Calculated properties

ferroelectric lithium tantalate (R3c) / r2SCAN+D3(BJ)-ATM / formation energy -3.0 eV/atom; vs measured: formation enthalpy -1416 kJ/mol (rhombohedral, powder, 298 K, oxide melt solution calorimetry with thermochemical cycle)
TlSiP (R3m) / MACE-MPA-0 (machine-learned potential) / formation energy 0.2 eV/atom
Ta2W (P4/nmm) / PET-OMat-S (machine-learned potential) / formation energy 0.0 eV/atom
BeZn3S4 (P-43m) / r²SCAN / formation energy -1.0 eV/atom